Computed values

We ran HSE03 on a freestanding sheet of VZrTiS$_6$ (remark: doubtful: this k-mesh is coarse for a metal) and found that its workfunction is 6.46 eV.
We ran DFT-PBEsol on L12 HfRh$_3$ (remark: without LO-TO splitting) and found that its highest phonon wavenumber at q = 0 (without LO–TO splitting) is 210 cm-1.
When ordered Ta$_{1.6}$Nb$_{0.4}$C (space group C2/m, #12) (under uniaxial strain of +4.5% in the [100] direction) is calculated with PET-OMat-S (machine-learned potential), the V/N is 14.2 Å^3/atom.
When cubic ZrO$_2$ (space group Fm$\bar{3}$m, #225) is calculated with DFT-PBE, the hole effective mass m$_h$* harmonically averaged over directions is 0.711 m_0.
We ran DFT-PBEsol on NaGe5 (space group P-421m) (-2% uniaxial strain along [110]) and found that its D(E) averaged from about 0.4 eV below to about 0.4 eV above E$_F$ is 0.196 states/eV per atom and its uniaxial stress (tension positive) is -2.756 GPa.
When a sheet of TiBr3 (-0.75% uniaxial strain along a shortest lattice vector) is calculated with DFT-PBEsol, the lattice constant a is 6.175 Å, the b-axis lattice constant is 10.95 Å, the average nearest-neighbour interatomic distance is 2.525 Å, the vertical distance between the top and bottom atoms is 3.096 Å, the smallest first-neighbour distance of bromine is 2.505 Å and the maximum distance from Br to its first-shell neighbors is 2.584 Å.
We ran DFT (r2SCAN) on TiSi (space group Fm$\bar{3}$m, #225) and found that its D(E) averaged from about 0.2 eV below to about 0.2 eV above E$_F$ is 0.241 states/eV per atom and its ⟨v$_F$⟩ is 3.708 10⁵ m/s.
When MgZnTe2 (space group P-4m2) is calculated with HSE06@PBE, the calculated minimum direct energy gap is 2.413 eV.
When TaGeSi (space group I4mm, #107) (under uniaxial strain of +1% in the [110] direction) is calculated with PET-OMat-S (machine-learned potential), the V/N is 15.7 Å^3/atom.
We ran DFT-PBE on GeSb (space group F$\bar{4}$3m, #216) and found that its electronic density of states at the Fermi level N(E$_F$) is 1.150 states/eV per atom and its ⟨v$_F$⟩ is 4.363 10⁵ m/s.
We ran SevenNet-l3i5 (machine-learned potential) on Zr$_2$Ni$_8$AgGa (space group R3m, #160) and found that its V/N is 13.2 Å^3/atom.
We ran SevenNet-0+D3(BJ) (machine-learned potential) on trigonal Te (space group P3221) (+1% uniaxial strain along [1-100]) (remark: doubtful: this method may have relaxed the cell to another structure than the given one) and found that its V/N is 31.0 Å^3/atom. Experiment gives unstrained Te (P3221) a volume of 33.77 Å³/atom (diffraction).